hexagonal Mg-La compound Mg$_3$La (space group P6$_3$/mmc) / PBEsol / volume: 26.6 Å³ per atom; vs experimental value: Mg3La (Fm-3m): volume 26.16 Å³/atom (diffraction)